DFT results

Compound, Space group, Case, Theory, Remark, Result, observed
C15 SrRh₂, -, -, r2SCAN+SOC, -, average DOS within approximately ±0.2 eV of the Fermi level 1.039 states/eV per atom, -
Ag₂Ga₃, P-3m1, -, PBEsol, -, average DOS within approximately ±0.2 eV of the Fermi level 0.386 states/eV per atom; C11 85.27 GPa; C12 80.38 GPa; C13 65.18 GPa; C33 95.98 GPa; C44 -1.33 GPa, -
Cu3Au-type ScPt₃, -, +4.5% uniaxial strain along [001], LDA, -, average DOS within approximately ±0.2 eV of the Fermi level 0.668 states/eV per atom; mean magnitude of the group velocity on the Fermi surface 3.888 10⁵ m/s; E_strain 20.87 meV/atom; uniaxial stress (tension positive) 9.991 GPa, -
WRu₂Al, Fm-3m, on the lattice of NbRu2Al, AM05, -, average DOS within approximately ±0.2 eV of the Fermi level 1.189 states/eV per atom; mean magnitude of the group velocity on the Fermi surface 2.347 10⁵ m/s, -
PtCu3, Pm-3m, at 9 GPa, PBE, doubtful, average DOS within approximately ±0.2 eV of the Fermi level 0.467 states/eV per atom; mean magnitude of the group velocity on the Fermi surface 5.148 10⁵ m/s, -
NbSiC, P4/nmm, -, r2SCAN+SOC, -, average DOS within approximately ±0.2 eV of the Fermi level 0.442 states/eV per atom, -
SnIn₂, Fm-3m, on the lattice of AuIn2, LDA, doubtful, average DOS within approximately ±0.2 eV of the Fermi level 0.193 states/eV per atom; mean magnitude of the group velocity on the Fermi surface 9.245 10⁵ m/s, -
fluorite-type GeO₂, -, -, r2SCAN, doubtful, average DOS within approximately ±0.2 eV of the Fermi level 0.013 states/eV per atom, -
VGa₂, P6/mmm, -, PBE, -, average DOS within approximately ±0.2 eV of the Fermi level 0.784 states/eV per atom; mean magnitude of the group velocity on the Fermi surface 2.629 10⁵ m/s, -
ZrTaC₂, P4/mmm, -, PBEsol, -, average DOS within approximately ±0.2 eV of the Fermi level 0.283 states/eV per atom; mean magnitude of the group velocity on the Fermi surface 7.426 10⁵ m/s; shear modulus (VRH average) 211.9 GPa; Hill-averaged Young's modulus 511.1 GPa; C11 547.4 GPa; C12 196.8 GPa, -
TaNbRu₂, P4/mmm, -, r2SCAN, -, "average DOS within approximately ±0.2 eV of the Fermi level 0.782 states/eV per atom; mean magnitude of the group velocity on the Fermi surface 4.345 10⁵ m/s; Drude ħω_p (rms average over x, y and z) 5.772 eV; ħω_p,ab 5.876 eV; bare c-axis plasma frequency ωp,c 5.560 eV; direction-averaged ρλ 7.987 10⁻¹⁶ Ω m²", -
WTaAl₂, P4/mmm, -, PBEsol+SOC, -, average DOS within approximately ±0.2 eV of the Fermi level 0.627 states/eV per atom; mean magnitude of the group velocity on the Fermi surface 4.413 10⁵ m/s, -
TaMo₂, I4/mmm, -, r2SCAN, -, average DOS within approximately ±0.2 eV of the Fermi level 0.402 states/eV per atom; mean magnitude of the group velocity on the Fermi surface 8.252 10⁵ m/s, -
Ni3InN, Pm-3m, -, r2SCAN, -, "average DOS within approximately ±0.2 eV of the Fermi level 0.323 states/eV per atom; Drude ħω_p (rms average over x, y and z) 3.011 eV; direction-averaged ρλ 20.80 10⁻¹⁶ Ω m²", -
Sc₂BC₂, I4/mmm, -, PBE, -, average DOS within approximately ±0.2 eV of the Fermi level 0.380 states/eV per atom, -
β-Sn, I4₁/amd, +2% biaxial strain in the (001) plane, PBE, -, average DOS within approximately ±0.2 eV of the Fermi level 0.484 states/eV per atom; mean magnitude of the group velocity on the Fermi surface 12.64 10⁵ m/s, -
bcc Rb, -, at 4 GPa, r2SCAN, -, average DOS within approximately ±0.2 eV of the Fermi level 0.894 states/eV per atom; mean magnitude of the group velocity on the Fermi surface 6.170 10⁵ m/s, -
LaPt₂, Fd-3m, on the lattice of YPt2, WC, -, average DOS within approximately ±0.2 eV of the Fermi level 0.366 states/eV per atom, -
Zr2NbCN2, I4mm, -, optB86b-vdW, -, average DOS within approximately ±0.2 eV of the Fermi level 0.323 states/eV per atom, -
InCu₂Sb, P-6m2, -, PBEsol, -, average DOS within approximately ±0.2 eV of the Fermi level 0.299 states/eV per atom; mean magnitude of the group velocity on the Fermi surface 10.04 10⁵ m/s; shear modulus (VRH average) 40.87 GPa; Hill-averaged Young's modulus 107.0 GPa; C11 136.4 GPa; C12 83.42 GPa, -
TaWGe₄, P4/mmm, -, PBEsol, -, "average DOS within approximately ±0.2 eV of the Fermi level 0.288 states/eV per atom; Drude ħω_p (rms average over x, y and z) 4.062 eV; ħω_p,ab 4.573 eV; bare c-axis plasma frequency ωp,c 2.771 eV; direction-averaged ρλ 19.18 10⁻¹⁶ Ω m²; resistivity–mean free path product in the basal plane 15.24 10⁻¹⁶ Ω m²", -
Nb, Im-3m, at 6 GPa, PBEsol, -, "average DOS within approximately ±0.2 eV of the Fermi level 1.447 states/eV per atom; mean magnitude of the group velocity on the Fermi surface 5.852 10⁵ m/s; Drude ħω_p (rms average over x, y and z) 9.670 eV; direction-averaged ρλ 3.751 10⁻¹⁶ Ω m²", "Nb (Im-3m) at ambient pressure: plasma energy 7.21 eV (from infrared Drude fit, optical), product of resistivity and mean free path 3.7 10⁻¹⁶ Ω m² (the empirical constant of Goodman and Kuhn)"
B2 MgAg, -, +3% biaxial strain in the (001) plane, PBEsol, -, "average DOS within approximately ±0.2 eV of the Fermi level 0.284 states/eV per atom; mean magnitude of the group velocity on the Fermi surface 12.58 10⁵ m/s; Drude ħω_p (rms average over x, y and z) 8.462 eV; ħω_p,ab 8.474 eV; bare c-axis plasma frequency ωp,c 8.436 eV; direction-averaged ρλ 9.151 10⁻¹⁶ Ω m²", -
ReB2, R-3m, -, PBEsol, -, "average DOS within approximately ±0.2 eV of the Fermi level 0.273 states/eV per atom; Drude ħω_p (rms average over x, y and z) 6.095 eV; ħω_p,ab 6.399 eV; bare c-axis plasma frequency ωp,c 5.436 eV; direction-averaged ρλ 9.648 10⁻¹⁶ Ω m²; resistivity–mean free path product in the basal plane 8.621 10⁻¹⁶ Ω m²", -
hcp Re, P6₃/mmc, -, PBE+rVV10L, -, average DOS within approximately ±0.2 eV of the Fermi level 0.800 states/eV per atom, -
Pt, Fm-3m, "+4.5% uniaxial strain along [110], other dimensions held", r2SCAN, -, "average DOS within approximately ±0.2 eV of the Fermi level 1.750 states/eV per atom; mean magnitude of the group velocity on the Fermi surface 4.254 10⁵ m/s; Drude ħω_p (rms average over x, y and z) 8.599 eV; direction-averaged ρλ 3.842 10⁻¹⁶ Ω m²; E_strain 26.45 meV/atom; uniaxial stress (tension positive) 11.18 GPa", unstrained Pt (Fm-3m): plasma energy 5.1 eV
ε-TaN, P-62m, at 3 GPa, r2SCAN, -, "average DOS within approximately ±0.2 eV of the Fermi level 0.084 states/eV per atom; Drude ħω_p (rms average over x, y and z) 3.268 eV; ħω_p,ab 3.283 eV; bare c-axis plasma frequency ωp,c 3.239 eV; direction-averaged ρλ 35.97 10⁻¹⁶ Ω m²; resistivity–mean free path product in the basal plane 34.60 10⁻¹⁶ Ω m²", -
HfZrC, R3m, -, LDA, -, average DOS within approximately ±0.2 eV of the Fermi level 0.476 states/eV per atom; mean magnitude of the group velocity on the Fermi surface 4.038 10⁵ m/s, -
fcc Cu, -, -1.5% biaxial strain in the (001) plane, LDA, -, "average DOS within approximately ±0.2 eV of the Fermi level 0.276 states/eV per atom; mean magnitude of the group velocity on the Fermi surface 11.52 10⁵ m/s; Drude ħω_p (rms average over x, y and z) 9.555 eV; ħω_p,ab 9.543 eV; bare c-axis plasma frequency ωp,c 9.579 eV; direction-averaged ρλ 6.253 10⁻¹⁶ Ω m²", "unstrained Cu (Fm-3m): plasma energy 9 eV (approximate, Drude plasma energy), plasma energy 8.8 eV (by fitting optical data)"
L12 PdCu₃, Pm-3m, -, r2SCAN, -, "average DOS within approximately ±0.2 eV of the Fermi level 0.360 states/eV per atom; Drude ħω_p (rms average over x, y and z) 7.199 eV; direction-averaged ρλ 8.026 10⁻¹⁶ Ω m²", -
rock-salt HfC, Fm-3m, -, BLYP, -, average DOS within approximately ±0.2 eV of the Fermi level 0.139 states/eV per atom, -
Sc₂C, R-3m, on the lattice of Y2C, PBEsol, -, "average DOS within approximately ±0.2 eV of the Fermi level 1.270 states/eV per atom; mean magnitude of the group velocity on the Fermi surface 1.917 10⁵ m/s; Drude ħω_p (rms average over x, y and z) 2.696 eV; ħω_p,ab 3.223 eV; bare c-axis plasma frequency ωp,c 1.009 eV; direction-averaged ρλ 15.77 10⁻¹⁶ Ω m²", -